## HfFe6Be6 (space group Immm)
r2SCAN results
largest atomic magnetic moment: 2.58 Bohr magnetons
magnetic polarization J: 1.15 T
unsigned degree of spin polarisation at EF: 13 %
FM stabilisation energy against the most favourable competing order: 51 meV per magnetic atom

## LiPdF₃ (space group R3̄, rhombohedral)
r²SCAN+rVV10 results
largest atomic magnetic moment: 1.41 Bohr magnetons
magnetic polarization J: 0.00 T
FM stabilisation energy against the most favourable competing order: -2 meV per magnetic atom

## FeTc₂O₄ (space group Imm2, orthorhombic)
r2SCAN results
largest atomic magnetic moment: 3.19 Bohr magnetons
magnetic polarization J: 0.00 T

## Na₄CuO₄ (space group I4/m, tetragonal)
r2SCAN results
remark: the magnetic order is undecided
largest atomic magnetic moment: 0.23 Bohr magnetons
magnetic polarization J: 0.10 T
FM stabilisation energy against the most favourable competing order: 1 meV per magnetic atom

## LiCuCoF₆ (space group Pc, monoclinic)
r²SCAN+U results
remark: the magnetic order is undecided
largest atomic magnetic moment: 3.08 Bohr magnetons
magnetic polarization J: 0.00 T
FM stabilisation energy against the most favourable competing order: 0.0 meV per magnetic atom

## K₂CrSnF₆ (space group I4/mmm, tetragonal)
r²SCAN+U results
largest atomic magnetic moment: 3.11 Bohr magnetons
magnetic polarization J: 0.00 T
FM stabilisation energy against the most favourable competing order: -2 meV per magnetic atom

## Cs₂Pu₂O₇ (space group I4/mmm, tetragonal)
r2SCAN results
largest atomic magnetic moment: 2.08 Bohr magnetons
magnetic polarization J: 0.00 T
unsigned degree of spin polarisation at EF: 0.0 %

## CoTiVS4 (space group Cm)
r2SCAN results
largest atomic magnetic moment: 2.05 Bohr magnetons
magnetic polarization J: 0.00 T
FM stabilisation energy against the most favourable competing order: -82 meV per magnetic atom

## Mg5FeGe3 (space group C2/m)
r2SCAN results
largest atomic magnetic moment: 3.21 Bohr magnetons
magnetic polarization J: 0.00 T
unsigned degree of spin polarisation at EF: 0.0 %
FM stabilisation energy against the most favourable competing order: -42 meV per magnetic atom

## CsAg₂ZrF₈ (space group P1̄, triclinic)
r2SCAN results
remark: the magnetic order is undecided
largest atomic magnetic moment: 0.35 Bohr magnetons
magnetic polarization J: 0.06 T
unsigned degree of spin polarisation at EF: 100 %
FM stabilisation energy against the most favourable competing order: 0.0 meV per magnetic atom

## CoTi₂S₄ (space group Fd3̄m, cubic)
r2SCAN results
largest atomic magnetic moment: 2.10 Bohr magnetons
magnetic polarization J: 0.09 T
unsigned degree of spin polarisation at EF: 97 %
FM stabilisation energy against the most favourable competing order: 34 meV per magnetic atom

## ZrCoNi4 (space group F-43m)
r2SCAN results
largest atomic magnetic moment: 1.85 Bohr magnetons
magnetic polarization J: 0.41 T
unsigned degree of spin polarisation at EF: 55 %
FM stabilisation energy against the most favourable competing order: 49 meV per magnetic atom

## LiCrTe₂ (space group I4₁/amd, tetragonal)
r2SCAN results
largest atomic magnetic moment: 3.36 Bohr magnetons
magnetic polarization J: 0.38 T
unsigned degree of spin polarisation at EF: 55 %
FM stabilisation energy against the most favourable competing order: 23 meV per magnetic atom
experimental value: LiCrTe2 (P-3m1): ordered moment 2.36 μB (for Cr, 4 K, neutron powder diffraction)

## Tl2MnFeS4 (space group C2)
r2SCAN results
remark: the magnetic order is undecided
largest atomic magnetic moment: 3.28 Bohr magnetons
magnetic polarization J: 0.00 T
FM stabilisation energy against the most favourable competing order: -422 meV per magnetic atom

## Sr₃CoO₄ (space group C2/c, monoclinic)
r²SCAN+U results
remark: the magnetic order is undecided
largest atomic magnetic moment: 2.31 Bohr magnetons
magnetic polarization J: 0.28 T
FM stabilisation energy against the most favourable competing order: 0.0 meV per magnetic atom

## La2AuN (space group P63/mmc)
r2SCAN results
largest atomic magnetic moment: 0.09 Bohr magnetons
magnetic polarization J: 0.09 T
unsigned degree of spin polarisation at EF: 13 %
FM stabilisation energy against the most favourable competing order: 2 meV per magnetic atom

## MnAlB4 (space group P6/mmm)
r2SCAN results
largest atomic magnetic moment: 3.38 Bohr magnetons
magnetic polarization J: 0.00 T
unsigned degree of spin polarisation at EF: 0.0 %
FM stabilisation energy against the most favourable competing order: -41.9 meV per magnetic atom

## MnCo₂PdN (space group P4₂/mmc, tetragonal)
r2SCAN results
largest atomic magnetic moment: 3.18 Bohr magnetons
magnetic polarization J: 1.53 T
unsigned degree of spin polarisation at EF: 49 %
FM stabilisation energy against the most favourable competing order: 55 meV per magnetic atom

## FePO₄-II
r²SCAN+U results
largest atomic magnetic moment: 3.99 Bohr magnetons
magnetic polarization J: 0.00 T
FM stabilisation energy against the most favourable competing order: -23 meV per magnetic atom
experimental value: FePO4 (Pnma): ordered moment 4.15 μB (for Fe, at 2 K, by neutron diffraction, on a powder)

## Ag4NiPd3F12 (space group R3)
r²SCAN+U results
largest atomic magnetic moment: 1.71 Bohr magnetons
magnetic polarization J: 0.00 T
FM stabilisation energy against the most favourable competing order: -150.7 meV per magnetic atom

## MgMn₂Ti₃O₈ (space group R3̄m, rhombohedral)
r2SCAN results
largest atomic magnetic moment: 3.94 Bohr magnetons
magnetic polarization J: 0.00 T
FM stabilisation energy against the most favourable competing order: -30 meV per magnetic atom

## Cr₇V₅O₂₄ (space group P1, triclinic)
r²SCAN+U results
largest atomic magnetic moment: 2.33 Bohr magnetons
magnetic polarization J: 0.63 T
FM stabilisation energy against the most favourable competing order: 6.4 meV per magnetic atom

## Fe3O4 (space group Cm)
r²SCAN+U results
largest atomic magnetic moment: 3.92 Bohr magnetons
magnetic polarization J: 0.77 T
FM stabilisation energy against the most favourable competing order: -95.5 meV per magnetic atom
experimental value: Fe3O4 (Fd-3m): ordered moment 4 μB (powder, for Fe, 298 K, A (tetrahedral) site, room temperature uncertain); Fe3O4 (spinel, Fd-3m): saturation magnetisation 0.6 T (298 K)

## Ag₂NiF₆ (space group I4̄, tetragonal)
r²SCAN+U results
largest atomic magnetic moment: 1.52 Bohr magnetons
magnetic polarization J: 0.00 T

## Ba2MnRu3As4 (space group P4/nmm)
r2SCAN results
largest atomic magnetic moment: 3.93 Bohr magnetons
magnetic polarization J: 0.00 T
unsigned degree of spin polarisation at EF: 0.0 %
FM stabilisation energy against the most favourable competing order: -427 meV per magnetic atom

## La₂ScCrO₆ (space group C2/c, monoclinic)
r2SCAN results
largest atomic magnetic moment: 2.37 Bohr magnetons
magnetic polarization J: 0.00 T
FM stabilisation energy against the most favourable competing order: -45 meV per magnetic atom

## NaCoMoCl₆ (space group P312, trigonal)
r²SCAN+U results
largest atomic magnetic moment: 2.68 Bohr magnetons
magnetic polarization J: 0.00 T
FM stabilisation energy against the most favourable competing order: -5.5 meV per magnetic atom

## Sm₃Bi (space group I4̄, tetragonal)
r2SCAN results
remark: 4f moments left out
largest atomic magnetic moment: 0.11 Bohr magnetons
magnetic polarization J: 0.04 T
unsigned degree of spin polarisation at EF: 28 %
FM stabilisation energy against the most favourable competing order: 29 meV per magnetic atom

## NiPSe₃ (space group R3̄, rhombohedral)
r²SCAN+rVV10 results
largest atomic magnetic moment: 1.33 Bohr magnetons
magnetic polarization J: 0.00 T
FM stabilisation energy against the most favourable competing order: -47 meV per magnetic atom

## MnMo₂O₄ (space group I4₁/amd, tetragonal)
r²SCAN+U results
largest atomic magnetic moment: 4.09 Bohr magnetons
magnetic polarization J: 0.00 T

## SrMnOS (space group P6₃mc, hexagonal)
r2SCAN results
largest atomic magnetic moment: 3.68 Bohr magnetons
magnetic polarization J: 0.00 T
FM stabilisation energy against the most favourable competing order: -97 meV per magnetic atom

## VCr₆Al (space group P4/mmm, tetragonal)
PBE results
largest atomic magnetic moment: 1.22 Bohr magnetons
magnetic polarization J: 0.30 T
unsigned degree of spin polarisation at EF: 31 %